Calculated properties

formula; symmetry; case; functional; remark; ω_max(Γ) [cm⁻¹]; measured
BaCaBi₂O₄I₂; Amm2, orthorhombic; under biaxial strain of +1% in the (001) plane; r2SCAN meta-GGA; without LO-TO splitting; 527; -
Na₂Pd₃O₄; Immm, orthorhombic; +1% uniaxial strain parallel to [001]; DFT (PBEsol); without LO-TO splitting; 567; -
CsBaN3O6; R3; on the lattice of CsCaN3O6; r²SCAN+D4; without LO-TO splitting; 1402; -
NbCu; Cmcm, orthorhombic; -; DFT (PBEsol); without LO-TO splitting; 252; -
LiO₂Cl; Cmcm, orthorhombic; at 3 GPa; r²SCAN+D3(BJ); without LO-TO splitting; 860; -
Ge₃HfO₈; C2/m, monoclinic; -; DFT (PBEsol); without LO-TO splitting; 806; -
HgScAu₂Si₂; P6̄m2, hexagonal; under biaxial strain of +4.5% in the (0001) plane; HSE06 hybrid DFT; without LO-TO splitting; 291; -
ordered Zr₀.₅Ti₀.₅Al₃; P4/mmm, tetragonal; -; MACE-MPA-0 (machine-learned potential); without LO-TO splitting; 327; -
RbRhO2; R-3m; -; r2SCAN meta-GGA; without LO-TO splitting; 497; -
ordered Zr₀.₅Ti₀.₅Te₂; C2/m, monoclinic; -; r²SCAN+D3(BJ); without LO-TO splitting; 247; -
Bi₂OS₂; Ibam, orthorhombic; applied [100]–[001] shear of +1.5%; r²SCAN+D3(BJ); without LO-TO splitting; 452; -
NbAs; I4₁md, tetragonal; (110) plane strained biaxially by +2%, remaining dimensions unchanged; r2SCAN meta-GGA; without LO-TO splitting; 254; unstrained NbAs (body-centred tetragonal, non-centrosymmetric (C4v), I41md): highest zone-centre phonon 275 cm⁻¹ (single crystal, 300 K, Raman spectroscopy)
Tl₃TaSe₄; I4̄3m, cubic; -; SOGGA11; without LO-TO splitting; 269; -
SbS2; C2; on the lattice of AsS2; rVV10; without LO-TO splitting; 468; -
MnCo3; Pm-3m; -; MEAM (force field); without LO-TO splitting; 241; -
Ba2LaBiO6; C2/m; -4.5% uniaxial strain along [010], other dimensions held; PET-OMAD-S+D3(BJ) (machine-learned potential); without LO-TO splitting; 664; -
CuSnSb; P3m1, trigonal; -; DFT (PBEsol); without LO-TO splitting; 192; -
NiPtH₆; R3̄, rhombohedral; -; DFT (PBEsol); without LO-TO splitting; 1996; -
ZnAsS₃; C2/m, monoclinic; cell parameters taken from ZnPS₃; r²SCAN+D3(BJ); without LO-TO splitting; 445; -
ordered Mg₀.₅Hg₀.₅Te; C2/m, monoclinic; -; PET-MAD-S 1.6 (machine-learned potential); without LO-TO splitting; 224; -
K₂Na₂SnO₄; C2/m, monoclinic; cell parameters taken from K₂Na₂PbO₄; SevenNet-l3i5+D3(BJ) (machine-learned potential); without LO-TO splitting; 480; -
HfGaAl; P4/nmm, tetragonal; -; MACE-MPA-0 (machine-learned potential); without LO-TO splitting; 290; -
InScAl₃N₅; R3m, rhombohedral; +2.4% uniaxial strain parallel to [0001]; r2SCAN meta-GGA; without LO-TO splitting; 803; -
In₂TaNbO₈; P2, monoclinic; under biaxial strain of -1.5% in the (010) plane; r2SCAN meta-GGA; without LO-TO splitting; 828; -
ordered Sc₂Se₂.₅S₀.₅; Pm, monoclinic; -; r2SCAN meta-GGA; without LO-TO splitting; 336; -
Mo₂GaC; R3m, rhombohedral; -; optPBE-vdW; without LO-TO splitting; 620; -
AuInS₂; P4₂/m, tetragonal; -; MACE-MPA-0 (machine-learned potential); without LO-TO splitting; 307; -
AuAgSe₄; P2/c, monoclinic; -; DFT (PBEsol); without LO-TO splitting; 223; -
BaSnN; P4₂/mmc, tetragonal; -; MACE-MPA-0 (machine-learned potential); without LO-TO splitting; 433; -
Ga₃NPSb; P3m1, trigonal; at 2 GPa; MACE-MPA-0 (machine-learned potential); without LO-TO splitting; 460; -
CuBC₄N₄; P4̄3m, cubic; -4.5% uniaxial strain parallel to [001]; MACE-MPA-0 (machine-learned potential); without LO-TO splitting; 2290; -
Hg₃ZnS₂Te₂; Pmm2, orthorhombic; under biaxial strain of +2.4% in the (001) plane; r2SCAN meta-GGA; without LO-TO splitting; 240; -